DFT results

## SnPt3Se8 [#164]
HSE06+D3(BJ) results
calculated band gap: 0.00 eV

## Sn6SSe3Te2 [#156]
HSE results
calculated band gap: 0.32 eV

## C4H8N10O8 [P-1]
HSE06+D3(BJ) results
calculated band gap: 3.70 eV

## Ca2Ru2N3 [C2/m]
HSE results
calculated band gap: 0.00 eV

## Mg2HgCdSe4 [#156]
SCAN results
calculated band gap: 0.85 eV

## CuHg2GaS4 [#42]
GGA-PBEsol results
calculated band gap: 0.00 eV

## Pb5GeO8 [#2], +2% biaxial strain in the (001) plane
DD-r2SCANH results
calculated band gap: 3.50 eV

## ScInPbCl6 [#149]
DSH results
calculated band gap: 5.08 eV

## C6H16O14 [#2], -1.5% biaxial strain in the (001) plane
HISS results
calculated band gap: 7.77 eV

## CaMg2CdTe3Se [#12]
HSE results
calculated band gap: 0.98 eV

## FeZn12 [#204]
HSE results
calculated band gap: 0.00 eV

## Sc2AgLi [#63], on the lattice of Sc2AgZn
LAK results
calculated band gap: 0.00 eV

## D019 Fe3Ga [#194], +2% uniaxial strain along [0001], other dimensions held
GGA-PBEsol results
calculated band gap: 0.00 eV

## C5H5ClIAs [#11], at 1 GPa
DD-RSH-CAM results
calculated band gap: 4.17 eV

## Hg3STe2 [#1]
DFT-LDA results
calculated band gap: 0.46 eV

## VSnTeS2Se [#8]
PBEsol+DMFT results
calculated band gap: 0.00 eV

## TaTiCo2 [#47], P4/mmm order
rSCAN results
calculated band gap: 0.00 eV

## Co2Pd3Pt3 [#69]
HISS results
remark: not the ground state
calculated band gap: 0.00 eV

## Ga4BPAs4 [Imm2]
r²SCAN results
calculated band gap: 0.50 eV

## BaAgPO4 [I-4]
OFR2 results
calculated band gap: 2.37 eV

## MgGa2Se4 (magnesium gallium selenide) [#111], on the lattice of MgIn2Se4
TPSSh results
calculated band gap: 1.56 eV
observed: unstrained MgGa2Se4 (defect chalcopyrite-like, tetragonal, I-4): band gap = 2.96 eV (powder, 300 K, UV-Vis-NIR diffuse reflectance)

## HfNbSe2Te2 [#156]
rev-vdW-DF2 results
calculated band gap: 0.00 eV

## TiNb3Ga4 [#25], +2% biaxial strain in the (001) plane
HSE results
calculated band gap: 0.00 eV

## In3Ga5Sb5As3 [#25]
GGA-PBEsol results
calculated band gap: 0.00 eV